DFT results

SiGe (P-3m1), +3.6% uniaxial strain along [0001] by Tersoff (force field) => cell volume per atom 21.8 Å³/atom
Al3NP2 (P3m1), +0.8% biaxial strain in the (11-20) plane by PBEsol => cell volume per atom 17.0 Å³/atom
BeZnSeTe (P3m1, trigonal) by LDA => cell volume per atom 21.4 Å³/atom
AlRhCu6 (P-6m2, hexagonal) by PBEsol => cell volume per atom 12.0 Å³/atom
hexagonal tungsten monocarbide (P-6m2, hexagonal) by optB88-vdW => cell volume per atom 10.5 Å³/atom [experiment: volume = 10.38 Å³/atom (diffraction)]
L12 YIn3, -1.5% biaxial strain in the (001) plane by PBE => cell volume per atom 24.4 Å³/atom [experiment: unstrained YIn3 (Pm-3m): volume = 24.33 Å³/atom (diffraction)]
Ca2N (R-3m) by r2SCAN => cell volume per atom 24.0 Å³/atom [experiment: volume = 24.02 Å³/atom (298 K, diffraction)]
L12 Ni3Ge, at 4 GPa by PBE => cell volume per atom 11.3 Å³/atom
GeSiC2 (R3m) by PBEsol => cell volume per atom 11.6 Å³/atom
MgGeO2 (R-3m, rhombohedral) by PET-OMAD-S (machine-learned potential) => cell volume per atom 11.2 Å³/atom
Ti4FeRe3 (Im-3m) by PBEsol => cell volume per atom 14.2 Å³/atom
TiTaMo2 (P4mm, tetragonal) by r2SCAN => cell volume per atom 16.3 Å³/atom
K2AgBiCl6 (Fm-3m) by r2SCAN => cell volume per atom 30.6 Å³/atom
β-Mg3As2 (P-3m1) by PBE => cell volume per atom 21.6 Å³/atom [experiment: Mg3As2 (Pn-3m): volume = 22.70 Å³/atom (diffraction)]
rutile SnO2 (P42/mnm), +2.25% biaxial strain in the (001) plane by rigid-ion Morse (force field) => cell volume per atom 12.4 Å³/atom [experiment: unstrained SnO2 (P42/mnm): volume = 11.92 Å³/atom (diffraction)]
SnPb3O8 (Immm) by PET-OMAD-S (machine-learned potential) => cell volume per atom 13.7 Å³/atom